First-principles data

ordered AgGa$_{0.5}$Al$_{0.5}$Se$_{2}$ (space group #82) was studied in DFT-LDA, where its calculated max. energy gap near E$_{F}$ equals 0.468 eV and its calculated HOMO-LUMO gap equals 0.468 eV.
Within hybrid DFT (HSE06), the point defect Zn$_{\mathrm{Al}}$ in AlN (Zn doping level: 12.5%) is found to have a calculated max. energy gap near E$_{F}$ of 4.326 eV, a calculated HOMO-LUMO gap of 0.000 eV, a net spin magnetization integrated over the cell of 0.999 Bohr magnetons and a maximum atom-resolved spin moment of 0.179 Bohr magnetons. Experimentally, undoped AlN (2H, P63mc) has a band gap of 6.2 eV (300 K).
Within DFT (PBE), the point defect S$_{\mathrm{Ga}}^{×}$ in a sheet of GaS (36-atom supercell) is found to have a calculated max. energy gap near E$_{F}$ of 1.371 eV and a calculated HOMO-LUMO gap of 0.166 eV.
Within hybrid DFT (HSE06), a neutral Co vacancy in CoC2N2S2 (space group C2/m) (28-atom cell) is found to have a calculated max. energy gap near E$_{F}$ of 0.884 eV, a calculated HOMO-LUMO gap of 0.000 eV, a net spin magnetization integrated over the cell of 1 Bohr magnetons and a maximum atom-resolved spin moment of 0.726 Bohr magnetons. When undoped CoC2N2S2 (C2/m) is measured, the band gap is 3.2 eV (powder, diffuse reflectance).
Within HSE06@PBE, the point defect V$_{\mathrm{Se}}^{×}$ (site 1 of 3) in ordered WS$_{0.5}$Se$_{1.5}$ (space group #156) (24-atom supercell) is found to have a calculated max. energy gap near E$_{F}$ of 1.041 eV and a calculated HOMO-LUMO gap of 1.041 eV.
WO$_{3}$ (space group #59) (at a (100) biaxial strain of -1%) was studied in DFT-LDA, where its calculated max. energy gap near E$_{F}$ equals 0.420 eV and its calculated HOMO-LUMO gap equals 0.420 eV. Experiment gives unstrained WO3 (monoclinic) a band gap of 2.6 eV (approximate value).
The point defect In$_{\mathrm{Zn}}$ in ZnMgSiO$_{4}$ (space group #24) (1 out of 4) was studied in HSEsol (remark: doubtful: the moment doesn't fit the electron count, so bands are partly filled on this k-mesh), where its calculated max. energy gap near E$_{F}$ equals 3.586 eV, its calculated HOMO-LUMO gap equals 0.000 eV, its net spin magnetization integrated over the cell equals 0.724 Bohr magnetons and its maximum atom-resolved spin moment equals 0.273 Bohr magnetons.
Within r2SCAN+D4, the point defect Li$_{\mathrm{i}}^{×}$ in Ga$_{6}$P$_{3}$AsSb$_{2}$ (space group #6) (24-atom supercell) is found to have a calculated max. energy gap near E$_{F}$ of 0.345 eV and a calculated HOMO-LUMO gap of 0.000 eV.
Within DFT (PBEsol), the point defect Ga$_{\mathrm{Sc}}^{×}$ in GaCu$_{2}$ScO$_{4}$ (space group #164) (32-atom supercell) is found to have a calculated max. energy gap near E$_{F}$ of 1.009 eV and a calculated HOMO-LUMO gap of 1.009 eV.
The point defect N$_{\mathrm{O}}$ (next to 4 Mg and 2 Zn) in ordered Mg$_{0.75}$Zn$_{0.25}$O (space group #221) (N doping level: 6.25%) was studied in DFT-LDA, where its calculated max. energy gap near E$_{F}$ equals 1.871 eV and its calculated HOMO-LUMO gap equals 0.000 eV.
A neutral H interstitial in MgGeN2 (space group R-3m) (28-atom cell) was studied in DFT (PBEsol), where its calculated max. energy gap near E$_{F}$ equals 2.163 eV and its calculated HOMO-LUMO gap equals 0.000 eV. Measurements on MgGeN2 (Pna21) find a band gap of 4.28 eV (film, optical transmittance).
Within DFT-LDA, Na4HgP2 (space group R-3m) is found to have a calculated max. energy gap near E$_{F}$ of 0.747 eV and a calculated HOMO-LUMO gap of 0.747 eV.